Computed values

With WC, we obtain for NiAs-type CrSe (space group P63/mmc) (remark: not the ground state) a magnetization M of 1.89 μ_B/atom.

With rev-vdW-DF2, we obtain for WReS4 (space group P-6m2) an a-axis lattice constant of 3.181 Å, a lattice constant c of 12.21 Å, a mass density of 7.735 g/cm3, a mean nearest-neighbor separation of 2.411 Å, a distance from rhenium to the closest atom in its first coordination shell of 2.402 Å and a d_max from Re to its first coordination shell of 2.402 Å.

Calculations on chalcopyrite copper gallium ditelluride (space group I-42d) (+1.6% equibiaxial strain in (001)) with PET-OMAD-S (machine-learned potential) yield an average volume per atom of 27.2 A^3/atom.

With DFT-PBEsol, we obtain for ZrSiC2 (space group P63mc) an average volume per atom of 13.1 A^3/atom.

Calculations on a freestanding sheet of ordered ZrS0.25Se1.75 (in-plane εxx = εyy = +1.5%) with HSE06@PBE yield a CBM depth below vacuum of 4.66 eV.

With MACE-MPA-0 (machine-learned potential), we obtain for SrCuOSe (space group Cmcm) a Voigt–Reuss–Hill shear modulus of 26.42 GPa and a modulus of elasticity (Hill average) of 68.01 GPa.

Calculations on face-centered cubic iridium with DFT-r2SCAN yield an average volume per atom of 14.3 A^3/atom. In the lab, it shows a volume of 14.15 Å³/atom (diffraction).

Calculations on RuIr2 (space group Amm2) (on the lattice of RuCo2) with DFT-PBEsol yield a D(E) averaged from about 0.2 eV below to about 0.2 eV above EF of 0.708 states/eV per atom.

Calculations on CuLi2Sb (space group Fm-3m) with MACE-MPA-0 (machine-learned potential) yield an elastic stiffness c11 of 37.85 GPa, an elastic stiffness c12 of 47.32 GPa and an elastic stiffness c44 of 45.23 GPa.

Calculations on Cs4HfTiCl12 (space group R-3m) with DFT-PBEsol yield a calculated band gap of 2.37 eV.

With DFT-PBEsol, we obtain for Ta3Ir2Co6Al (space group Cm) an enthalpy of formation of -0.27 eV atom⁻¹.

With PBE+D2, we obtain for CoAg2 (space group P-3m1) (remark: not the ground state) a magnetization M of 0.57 μ_B/atom.

With PBE+D3(BJ), we obtain for InB5N6 (space group P-6m2) (remark: doubtful) an enthalpy of formation of 0.47 eV atom⁻¹.

Calculations on FeGe2 (space group Fmmm) with PW91 yield a magnetization M of 0.00 μ_B/atom.

Calculations on tetragonal barium metatitanate (space group P4mm) (-1% equibiaxial strain in (100)) with rigid-ion Morse (force field) (remark: doubtful) yield an average volume per atom of 12.7 A^3/atom. As measured, unstrained BaTiO3 (P4mm) has a volume of 12.85 Å³/atom (diffraction).

Calculations on calcium metaniobate (CaNb2O6) (space group P42/mnm) with DFT-r2SCAN yield an average volume per atom of 12.6 A^3/atom. When CaNb2O6 (Pbcn) is measured, the volume is 12.41 Å³/atom (diffraction).